Within PET-OMat-S (machine-learned potential), the neutral I vacancy (VI) in rhombohedral caesium germanium iodide (45-atom cell, from the pure elements) is found to have a formation energy of 1.49 eV.
Within DFT-r2SCAN, antifluorite magnesium stannide(111) surface (15.6 Å film) is found to have an ionization potential of 3.41 eV.
Within DFT-PBE, a Cl atom occupying a S lattice site (ClS) in a sheet of SnTiSSe3 (1 in 6) is found to have a substitutional energy of -1.30 eV.
Within DFT-PBE, a (110) film of Na2Se (about 10 Å thick, with Ag for the outermost Na) is found to have a CBM depth below vacuum of 4.96 eV.
Nb2BiTaLi4O12 (R3, rhombohedral) was studied in DFT-PBEsol, where its theoretical density equals 6.144 g/cm3, its mean nearest-neighbor separation equals 1.950 Å, its cell length a equals 5.176 Å, its c-axis lattice parameter equals 27.80 Å, its average distance d_avg from Ta to the 6 nearest atoms equals 1.992 Å and its average distance d_avg from Bi to the 6 nearest atoms equals 2.107 Å.
In the lab, the (110) surface of GaSb (F-43m) shows an electron affinity of 4.06 eV (single crystal, (110) face, photoelectric threshold minus gap). Within HSE03, the (110) surface of GaSb (gallium antimonide) (6.6 Å film) is found to have a CBM depth below vacuum of 4.33 eV.
Within PET-OMat-S (machine-learned potential), NbK6SbSe8 (R3, rhombohedral) is found to have an atomic volume of 34.0 Å³/atom.
In experiments on PbSeO3 (P21/m), the density is 7.12 g/cm³ (molybdomenite, calculated from X-ray cell) and a = 4.544, b = 5.514, c = 6.634 Å (single crystal, single-crystal X-ray diffraction, on the paper's own axes). Within DFT-PBEsol, PbSeO3 (lead selenite) (P21/m, monoclinic) is found to have a theoretical density of 7.104 g/cm3, a mean nearest-neighbor separation of 1.877 Å, a cell length a of 4.487 Å, a b-axis lattice constant of 5.539 Å, a c-axis lattice parameter of 6.560 Å and a lattice parameter β (conventional cell) of 106.6 deg.
The (11-20) surface of SnGe3 (R3m) (4.2 Å film, hydrogen-capped) was studied in DFT-PBEsol, where its ionization potential equals 4.90 eV.
baddeleyite-type hafnium dioxide(001) surface (10.5 Å film) was studied in DFT-r2SCAN (remark: doubtful: it includes the strain energy of another functional's geometry), where its surface energy γ equals 1.74 J m-2.
Within DFT-PBE, an O atom occupying a N lattice site (ON) (next to 3 In and 3 Ti) in InTi2N3 (P-3m1, trigonal) (1 in 12) (remark: doubtful: it includes the strain energy of another functional's geometry) is found to have a substitutional energy of -2.02 eV.
Within vdW-DF, vacancy-ordered double perovskite rubidium hexachloropalladate(111) surface (11.4 Å film) is found to have an ionization potential of 6.54 eV.
Within DFT-PBE, neutral interstitial N (N_i) in ordered Al0.75In0.25N (P-43m, cubic) (32-atom cell, from the pure elements) is found to have a formation energy of 3.89 eV.
Within DFT-r2SCAN, Co substituting for Fe in KFeSe2 (C2/c) (1 in 8) is found to have a cell spin magnetic moment of 1 μ_B and a largest on-site spin moment of 3.336 μ_B.
Within PBE+D3(BJ), a sheet of 2H-gallium(II) sulfide (3 layers) is found to have a CBM depth below vacuum of 3.91 eV.
PbGe2Si9C12 (P3m1, trigonal) was studied in PW91 (remark: doubtful: it includes the strain energy of another functional's geometry), where its E_mix (ref. PbSi3C4 and GeSi3C4, both P-43m) equals 6.982 meV per atom.